crystal & space group & lab value & theory & result \\
\hline
Ga4Al2N5P & P3m1 & - & PET-OMAD-S (machine-learned potential) & shear modulus (VRH average) 80.65 GPa; VRH-averaged elastic modulus E 206.6 GPa; elastic stiffness c11 261.4 GPa; elastic stiffness c12 111.4 GPa; elastic stiffness c13 90.36 GPa; elastic stiffness c33 308.6 GPa \\
TaVS₅ & Pm & - & GGA-PBEsol & mean density of states in a window of roughly ±0.2 eV centred on EF 0.623 states/eV per atom; highest spin moment of any atom 0.000 μ_B \\
Lu & P63/mmc & volume = 29.69 Å³/atom (diffraction) & PET-OMAD-S (machine-learned potential) & mean atomic volume 27 Å³ per atom \\
Sc3Mn2Sb3 & P63/mcm & - & GGA-PBE & heat of formation -0.5 eV/atom \\